- AuLuGe in #216: DFT-r2SCAN volume 21.8 Å^3/atom [experimental value: AuLuGe (P63mc): volume 19.68 Å³/atom (diffraction)]
- CoZnPb2Ge2O8 in #143: r2SCAN+U volume 15.3 Å^3/atom
- CuScO2 in P3m1: r2SCAN+U volume 11.7 Å^3/atom [experimental value: CuScO2 (P63/mmc): volume 12.78 Å³/atom (11 K, diffraction)]
- Sb2Te2S in R3m: r2SCAN+rVV10 volume 29.7 Å^3/atom
- PtCuO2 in #53: r2SCAN+U volume 11.9 Å^3/atom
- NbBaO2N in #144: r2SCANh volume 14.1 Å^3/atom
- Zr7GaN8 in #225: DFT-r2SCAN volume 11.8 Å^3/atom
- TaSm6O12 in #148: DFT-r2SCAN volume 14.6 Å^3/atom